Calculated properties

When Ga3AsTeSe2 (#8) is calculated with HSE06 with spin-orbit coupling, the excess of the least direct gap over the band gap with spin-orbit coupling in HSE06 is 0.00 eV.

We ran G₀W₀@r2SCAN (with r2SCAN's spin-orbit coupling added) on γ-Y2Si2O7 (#14) and found that its computed least direct gap by G0W0 with spin-orbit coupling is 7.86 eV and its computed excess of the least direct gap over the band gap by G0W0 with spin-orbit coupling is 0.09 eV.

We ran r²SCAN on Sc2CaO4 (#62) and found that its lattice thermal conductivity in its best direction at 300 K by the Boltzmann equation in r2SCAN is 11.16 W/(m K).

When Ca4GeN4 (P21/c) is calculated with Boltzmann equation in r2SCAN, the share of the lattice thermal conductivity that is tunnelling between modes at 300 K by the Boltzmann equation in r2SCAN is 15.20 %, the ratio of the lattice thermal conductivity in r2SCAN at 300 K in the best direction to that in the worst is 1.3, the lattice thermal conductivity in r2SCAN at 300 K in the worst direction is 3.37 W/(m K), the mean width of the phonons, as a share of their frequency, in r2SCAN at 300 K is 1.9 % and the mean lattice thermal conductivity at 300 K by the Boltzmann equation in r2SCAN is 3.71 W/(m K).

We ran r2SCAN+rVV10 on In2Ca2S5 (#164) and found that its volume is 25 Å³/atom.

When Ga3In2La3O12 (#230) is calculated with r²SCAN, the density is 6.39 g/cm³, the energy above competing phases is -23 meV/atom and the cohesive energy is 5.67 eV/atom.

When the (113) surface of N (P42/mnm) is calculated with r2SCAN+rVV10, the surface energy is 0.0 J/m2.

We ran r2SCAN+rVV10, with HSE06's ε∞ on MnCa4S5 (#82) and found that its largest coupling of a longitudinal thickness vibration is 4.3 %, its largest longitudinal piezoelectric voltage coefficient is 238.2 mV m/N, its largest harvesting figure e31,f²/ε is 3.5 GPa and its largest coupling of a shear thickness vibration is 15.4 %.

When In2ScS4 (#166) is calculated with isotropic Eliashberg theory in r2SCAN, the superconducting temperature by isotropic Eliashberg theory in r2SCAN is 7.3 K.

Experimentally, Sr2Sb2O7 (Imma) has a band gap of 4.0 eV (weberite). We ran HSE on Sr2Sb2O7 (Imma) and found that its computed band gap is 3.4 eV.

When La4Bi2O9 (P1) is calculated with r2SCANh, the computed least direct gap is 3.72 eV, the computed band gap with spin-orbit coupling is 3.40 eV, the density is 6.24 g/cm³ and the energy above competing phases is 100 meV/atom.

As measured, CdIn2Te4 (I-4) has a density of 5.9 g/cm³ (defect chalcopyrite). When defect chalcopyrite CdIn2Te4 (I-4) is calculated with r²SCAN, the density is 5.56 g/cm³, the energy above competing phases is -18 meV/atom and the cohesive energy is 2.65 eV/atom.

We ran r²SCAN on Zn2PN3 (Cmc21) and found that its lattice thermal conductivity along a at 300 K by the Boltzmann equation in r2SCAN is 29.54 W/(m K), its lattice thermal conductivity along b at 300 K by the Boltzmann equation in r2SCAN is 26.75 W/(m K), its lattice thermal conductivity along c at 300 K by the Boltzmann equation in r2SCAN is 33.59 W/(m K), its free path beyond which half of the heat is carried at 300 K by the Boltzmann equation in r2SCAN is 327.9 nm, its mean lattice thermal conductivity with one isotope of each element at 300 K by the Boltzmann equation in r2SCAN is 31.36 W/(m K) and its share of the heat-carrying phonons' scattering that is by four-phonon collisions at 300 K by the Boltzmann equation in r2SCAN is 5.5 %.

We ran r2SCAN+rVV10 on In3SbS6 (#11) and found that its bulk modulus is 22 GPa.

When NiMoB2 (#62) is calculated with isotropic Eliashberg theory in PBEsol, the superconducting temperature by isotropic Eliashberg theory is 0.0 K.

When V8Ni2O15 (#15) is calculated with r2SCAN+U, the formation energy is -2.3 eV/atom.

When Bi(N3)3 (P-1) is calculated with AMSET without the carriers' screening of phonons (r2SCAN's bands fitted to HSE06's, with spin-orbit coupling), the share of polar phonons in the pure crystal's scattering of holes at 900 K is 99 %, the ratio of the best axis's peak power factor with holes at 900 K by AMSET to the worst axis's at that doping is 2.4, the peak power factor with holes at 900 K by AMSET along the best axis is 1.9 μW/(cm K²), the conductivity with 10¹⁹ holes per cm³ at 900 K by AMSET is 1 S/cm and the mobility with 10¹⁹ holes per cm³ at 900 K by AMSET is 1 cm²/(V s).

We ran phonons alone in r2SCAN, at 300 K on spinel Rh2CuS4 (#227) and found that its mean free path of electrons at 300 K in r2SCAN is 1.4 nm.

When K2Sn2S5 (C2/c) is measured, the density is 3.33 g/cm³ (monoclinic, X-ray). We ran r2SCAN+rVV10 on K2Sn2S5 (C2/c) and found that its density is 3.36 g/cm³, its energy above competing phases is -25 meV/atom and its cohesive energy is 3.62 eV/atom.

When Ca3Ge2P4 (#14) is calculated with r2SCAN+rVV10, the formation energy is -1.0 eV/atom.

We ran r²SCAN on Ta3Ti (#38) and found that its volume is 18 Å³/atom.

When Lu2RuCu3Si4 (P-4m2) is calculated with r²SCAN, the computed band gap is 0.0 eV.

When Mg2Ag3SbO6 (11-20) (#167) is calculated with r²SCAN, the surface energy is 1.1 J/m2.

We ran HSE on Zn2MgAs2 (#164) and found that its computed band gap is 0.7 eV.

Experimentally, WK2O4 (C2/m) has a volume of 18.36 Å³/atom (diffraction). We ran r2SCAN+U on WK2O4 (#12) and found that its volume is 18 Å³/atom.

When AlGaSb2 (#115) is calculated with the Wannier-Mott model (on r2SCAN's masses and permittivity) (remark: by the Wannier-Mott model), the computed binding energy of the exciton that the optical gap counts is 0.00 eV.

When MnCo (R-3m) is calculated with r2SCAN, with independent particles, the film's extinction coefficient k at 193 nm is 1.89, the film's refractive index n at 193 nm is 1.01 and the thickness for an optical density of 3 at 193 nm is 60 nm.

When Ta2Ge (#62) is calculated with Ziman's formula (on r2SCAN's electron-phonon coupling, with PBEsol's spin-orbit correction), the rise of the phonon-limited resistivity with temperature at 300 K is 0.357 % per K.

When TiSnO4 (P-421m) is calculated with r²SCAN, the net magnetic moment is 0.0 μB/atom.

When InY3O6 (#206) is calculated with r2SCAN+rVV10, the volume is 14 Å³/atom.

We ran r²SCAN on Rh7Sc4Ge6 (#229) and found that its phonon-limited resistivity at 300 K along the best direction in r2SCAN, with any correction for spin-orbit coupling is 42.02 μΩ cm.

When Cd2GeSiP4 (I-4) is calculated with r2SCAN's bands fitted to HSE06's (with spin-orbit coupling), the band gap of the bands used, in HSE06 with spin-orbit coupling is 2.08 eV.